LaBiIn2O6 (space group R32) by r2SCANh -> computed smallest direct gap 3.036 eV
α-CaH<sub>2</sub> by HSE06@PBE -> computed smallest direct gap 5.035 eV
ordered InGa<sub>0.5</sub>Al<sub>0.5</sub>O<sub>3</sub> (space group No. 187), uniaxial ε_[0001] = +2.4%, ε<sub>⊥</sub> = 0 by DFT (PBEsol) -> computed smallest direct gap 1.909 eV
SnSi5Ge6 (space group C2), -1% biaxial strain in the (010) plane by HSE06@PBE -> computed smallest direct gap 0.961 eV
ordered In<sub>0.5</sub>Al<sub>0.5</sub>N (space group No. 156), ε_[0001] = +1.5%, uniaxial by HSE06@PBE -> computed smallest direct gap 1.190 eV [measured: In0.5Al0.5N (alloy, wurtzite, P63mc): optical gap = 2.56 eV (film, sputtered on sapphire, degenerate n-type 10^20-10^21 cm-3, Burstein-Moss shifted)]
ordered SrHf<sub>0.5</sub>Zr<sub>0.5</sub>O<sub>3</sub> (space group No. 123), P = 5 GPa by DFT (PBEsol) -> computed smallest direct gap 3.591 eV
YGa<sub>3</sub>N<sub>4</sub> (space group No. 187) by LAK -> computed smallest direct gap 1.294 eV
AlBP<sub>2</sub> (space group No. 187) by HSE06@PBE -> computed smallest direct gap 1.553 eV
ordered AlP<sub>0.5</sub>As<sub>0.5</sub> (space group No. 160) by PBE+D3(BJ) -> computed smallest direct gap 2.269 eV
stannite-type Cu<sub>2</sub>CdSnSe<sub>4</sub>, P = 4 GPa by HSE06 hybrid DFT -> computed smallest direct gap 0.438 eV [measured: Cu2CdSnSe4 (tetragonal, I-42m) at ambient pressure: band gap = 0.89 eV]
LaLuO<sub>3</sub> (space group No. 156), P = 16 GPa by GW (G0W0@PBE) (remark: doubtful: the result may have an error that comes from the set-up or the analysis) -> computed smallest direct gap 4.814 eV [measured: LaLuO3 (Pnma): optical gap = 5.6 eV (at an unstated temperature, on a single crystal)]
Mg3SSeTe (space group P3m1), at 2 GPa by HSE03 -> computed smallest direct gap 2.129 eV
ordered Mg<sub>0.5</sub>Zn<sub>0.5</sub>HfO<sub>3</sub> (space group No. 146) by HSE03 -> computed smallest direct gap 5.854 eV
TiSiO<sub>4</sub> (space group No. 164), in the GeSiO<sub>4</sub> lattice by SCAN -> computed smallest direct gap 4.288 eV
BC<sub>2</sub>N (space group No. 17), -2.4% equibiaxial strain in (010) by DFT (PBE) -> computed smallest direct gap 2.151 eV
BaSrHf2O6 (space group Pmm2) by DFT (PBE) -> computed smallest direct gap 3.883 eV
Mg<sub>2</sub>HgSTe<sub>2</sub> (space group No. 156) by r2SCAN0 -> computed smallest direct gap 2.373 eV
ordered Sc<sub>0.75</sub>Al<sub>0.25</sub>N (space group No. 215), uniaxial ε_[110] = +1.5%, ε<sub>⊥</sub> = 0 by GLLB-SC -> computed smallest direct gap 4.598 eV
tetragonal HfO<sub>2</sub>, +1% equibiaxial strain in (001) by GW (G0W0@PBE) -> computed smallest direct gap 6.002 eV [measured: unstrained HfO2 (monoclinic, P21/c): smallest direct gap = 5.61 eV (powder, 300 K, diffuse reflectance)]
CsRbPdBr5F (space group Imm2) by HSE06@PBE -> computed smallest direct gap 1.845 eV
ordered YSc<sub>0.5</sub>In<sub>0.5</sub>N<sub>2</sub> (space group No. 12) by HSE06 hybrid DFT -> computed smallest direct gap 2.440 eV
Ag<sub>3</sub>AsSe<sub>3</sub> (space group No. 161) by PBE0 -> computed smallest direct gap 2.436 eV
K<sub>6</sub>ZnTe<sub>4</sub> (space group No. 186), -1% equibiaxial strain in (0001) by HSE06@PBE -> computed smallest direct gap 2.358 eV
ordered Hf<sub>0.5</sub>Ti<sub>0.5</sub>O<sub>2</sub> (space group No. 166) by DFT (PBE) -> computed smallest direct gap 1.847 eV
Zn<sub>6</sub>SSe<sub>2</sub>Te<sub>3</sub> (space group No. 156) by DFT (PBEsol) -> computed smallest direct gap 0.371 eV
ordered Ge<sub>0.25</sub>Si<sub>0.75</sub> (space group No. 115), +3.6% equibiaxial strain in (100) by HSE06 hybrid DFT -> computed smallest direct gap 0.891 eV
LiAg<sub>3</sub>Cl<sub>4</sub> (space group No. 215), -2% equibiaxial strain in (001) by GFN1-xTB (tight binding) -> computed smallest direct gap 3.050 eV
NaLaSn<sub>2</sub>O<sub>6</sub> (space group No. 225), P = 10 GPa by mBJ -> computed smallest direct gap 3.215 eV
SiGe (space group P-3m1), -1.2% biaxial strain in the (0001) plane by WC (remark: doubtful: the gap is so narrow that the bands may be crossed or inverted) -> computed smallest direct gap 0.444 eV
ordered Si<sub>0.125</sub>Ge<sub>0.875</sub> (space group No. 215) by HSE03 -> computed smallest direct gap 0.719 eV
sulvanite-type Cu<sub>3</sub>TaTe<sub>4</sub> by HSE06 hybrid DFT -> computed smallest direct gap 2.301 eV
ordered WS<sub>0.5</sub>Se<sub>1.5</sub> (space group No. 12), +3% equibiaxial strain in (100) by optB88-vdW -> computed smallest direct gap 1.242 eV